r2SCAN0 gives EuTiO3 (space group Pm-3m) (remark: in its own antiferromagnetic order) a total magnetic moment per atom of 0.00 μ_B/atom. When EuTiO3 (perovskite, slightly tetragonal at low temperature, I4/mcm) is measured, the saturation moment per atom is 1.346 μB (powder, SQUID magnetometry). HSE06 hybrid DFT gives rock-salt MgS (space group Fm-3m) an atomic volume of 17.5 Å³ per atom. In the lab, it shows a volume of 17.61 Å³/atom (diffraction).